{"compound": "KLiNb₂O₆", "space_group": "#146", "method": "DFT-PBE", "hole effective mass mh* harmonically averaged over directions [m_0]": 1.672}
{"compound": "Bi₃SbSeTe₅", "space_group": "#6", "system": "-0.8% [100] uniaxial strain", "method": "PBE+D3(BJ)", "remark": "doubtful: the gap is so narrow that the bands may be inverted", "effective mass of electrons [m_0]": 0.13}
{"compound": "half-Heusler GeHfPt", "method": "DFT (LDA)", "effective mass of electrons [m_0]": 0.21}
{"compound": "LiNa₃Nb₄O₁₂", "space_group": "#5", "system": "(001) biaxial strain, ε = +1.5%", "method": "DFT-r2SCAN", "effective mass of electrons [m_0]": 3.54}
{"compound": "CsHgSe", "space_group": "#63", "method": "DFT-PBE", "remark": "doubtful: it includes the strain energy of another functional's geometry", "formation energy per atom [eV/atom]": -0.46}
{"compound": "Al4PAs3", "space_group": "Pmm2", "system": "+2.25% biaxial strain in the (001) plane", "method": "DFT-r2SCAN", "largest Al–ligand distance in the first coordination shell [Å]": 2.485, "strain perpendicular to the (001) plane [%]": -2.215}
{"compound": "MgZn4O5", "space_group": "Cm", "system": "-0.5% biaxial strain in the (100) plane", "method": "HSE06@PBE", "computed energy band gap [eV]": 2.90, "experimental value": "Mg0.2Zn0.8O (wurtzite, P63mc): band gap 3.58 eV (film, 300 K, UV-Vis transmittance and reflectance)"}
{"compound": "3R-MoS2", "space_group": "R3m", "system": "+2.4% uniaxial strain along [11-20]", "method": "r²SCAN+rVV10", "hole effective mass mh* harmonically averaged over directions [m_0]": 0.693, "strain-induced change in total energy [meV/atom]": 6.351, "uniaxial stress (tension positive) [GPa]": 4.666, "experimental value": "unstrained MoS2 (2H, P63/mmc): hole mass 0.8 m_e (in the basal plane, 20 K, ARPES)"}